[HSE06@PBE] K2PdC2 in P-3m1, No. 164, cell parameters taken from Rb2PdC2: calculated minimum direct energy gap = 2.217 eV; vs experimental value: unstrained K2PdC2 (P-3m1): smallest direct gap 2.55 eV (powder, diffuse reflectance)
[rev-vdW-DF2] Ge4S2SeTe in Pm, No. 6, +2% biaxial (001) strain at constant perpendicular cell length: calculated minimum direct energy gap = 0.834 eV
[r2SCAN] Ge2Y2O5 in P-3m1, No. 164: calculated minimum direct energy gap = 1.111 eV
[WC] ScAl3N4 in P3m1, No. 156, under 16 GPa: calculated minimum direct energy gap = 2.991 eV
[PBEsol] MgZnSn2O6 in R3, at 8 GPa: calculated minimum direct energy gap = 2.236 eV
[LDA] LuIn2GaO6 in R3, No. 146: calculated minimum direct energy gap = 2.492 eV
[optB88-vdW] CsBiZr2O6 in P4/mmm, No. 123: calculated minimum direct energy gap = 2.537 eV
[optB88-vdW] SbPO5 in C2/c, No. 15, +1.2% shear deformation between [010] and [100]: calculated minimum direct energy gap = 2.994 eV
[HSE06@PBE] SiGe in P3m1, No. 156, uniaxial [1-100] strain of -0.5%: calculated minimum direct energy gap = 1.178 eV
[HSE06] ScBiO3 in R32, No. 155: calculated minimum direct energy gap = 3.258 eV
[GW (G0W0 from PBE)] rock-salt PbTe in Fm-3m: calculated minimum direct energy gap = 1.028 eV; vs experimental value: smallest direct gap 0.32 eV (rocksalt, 300 K)
[GW (G0W0 from PBE)] BN in P-6m2, No. 187: calculated minimum direct energy gap = 5.906 eV; vs experimental value: BN (hexagonal (layered), P63/mmc): smallest direct gap 6.42 eV (film, 300 K, photocurrent excitation spectroscopy)